Calculated properties

Q: What does r2SCAN+rVV10, for the best-conducting or the mean polarisation give for Sn$_4$RhLiNa$_2$ (space group P4/mmm) (remark: above a zero of ε1 at 1.26 eV that is too damped to count)?
A: The lowest plasmon energy for the electric field along the most conductive direction or averaged over directions is 13.77 eV.

Q: What does PET-OMAD, anharmonic (SCPH) (on a structure that the potential relaxed and DFT didn't) give for AuNa$_3$Te (space group P4/nmm) (temperature: 300)?
A: The static frequency of the softest supercell mode at 300 K from SCPH with an MLIP is -4 cm^-1, the static frequency of the softest cell-doubling mode at 300 K (SCPH, machine-learned potential) is 2 cm^-1, the anharmonicity metric σ$_A$ (MLFF-based SCPH, T = 300 K) is 0.50, the SCPH phonon free energy at 300 K using a machine learning interatomic potential is -65.7 meV per atom and the SCPH stabilisation temperature with a machine-learned force field is 330 K.

Task: estimate the r2SCAN+rVV10 result for XeIBr (space group P2$_1$/c).
Answer: mass density 4.01 g/cm³, E$_{compound}$ − E$_{competing}$ phases 23 meV per atom and cohesive energy 1.06 eV/atom

Q: What does r2SCAN+rVV10 give for barium tellurite (space group R3m)?
A: The mean atomic volume is 17 Å^3/atom.
In experiments on BaTeO3 (P21/m), the volume is 18.76 Å³/atom (diffraction).

Q: What does r²SCAN give for Pb4ZnO5 (space group I-4)?
A: The net magnetization is 0.0 μB per atom.

Q: What does PET-OMAD, anharmonic (SCPH), static frequency at 300 K (on a structure that the potential relaxed and DFT didn't) give for bismuth fluoride (space group P6$_3$/mmc) (temperature: 300)?
A: The static SCPH frequency of the lowest zone-center optical mode at 300 K using an MLIP is 27 cm^-1.

Q: What does r²SCAN give for Sr$_6$Mg$_2$CO$_{16}$B$_4$ (space group Fd$\bar{3}$)?
A: The mean refractive index change per unit pressure is 1.61 10⁻³ per GPa, the largest stress-optical coefficient is 2.71 per TPa, the maximum M$_2$ (longitudinal acoustic mode) is 0.28 10⁻¹⁵ s³/kg and the maximum Brillouin figure of merit n⁷p²/(ρv) is 20.4 10⁻⁹ m² s/kg.

Task: estimate the r2SCAN+rVV10 result for Bi$_5$AgTe$_8$ (space group C2/m).
Answer: mean atomic volume 34 Å^3/atom

Task: estimate the r²SCAN result for NbRaO$_3$ (space group Pm$\bar{3}$m).
Answer: mass density 8.56 g/cm³, E$_{compound}$ − E$_{competing}$ phases -14 meV per atom, cohesive energy 6.30 eV/atom and DOS(E$_F$) 0.26 per eV per atom

Task: estimate the r2SCAN+rVV10 result for Y3Ge2S3 (space group I4/mmm).
Answer: net magnetization 0.0 μB per atom

Q: What does r²SCAN give for AlYGe (space group Cmcm)?
A: The enthalpy of formation is -0.7 eV/atom.

Q: What does r²SCAN give for TlLiRb$_2$F$_6$ (space group Fm$\bar{3}$m)?
A: The net magnetization is 0.0 μB per atom.

Q: What does optB86b-vdW give for rhodium oxyhydroxide (space group Pmn2$_1$)?
A: The enthalpy of formation is -1.0 eV/atom.

Q: What does r²SCAN give for ScRhGe (space group P-62m)?
A: The current spin polarization P (majority minus minority) is 0.0 %, the ħω_p (minimum over directions) is 1.57 eV, the maximum plasma frequency over all directions is 6.73 eV, the resistivity–mean free path product is 17.9 10⁻¹⁶ Ω m², the ρ$_{0λ}$ along the optimal transport axis is 6.9 10⁻¹⁶ Ω m² and the worst-axis ρλ product is 88.2 10⁻¹⁶ Ω m².

Task: estimate the r²SCAN result for In$_2$Cd (space group I4/mmm).
Answer: width of the spectral range with hyperbolic behavior 0.00 eV, chroma C* 0.00, CIE L* 96, redness (a*) 0.00, colour coordinate b* 0.00 and minimum plasma energy over polarizations 9.97 eV

Q: What does HSE06 give for CuInSnTe4 (space group I-4)?
A: The computed E$_{gap}$ is 1.0 eV.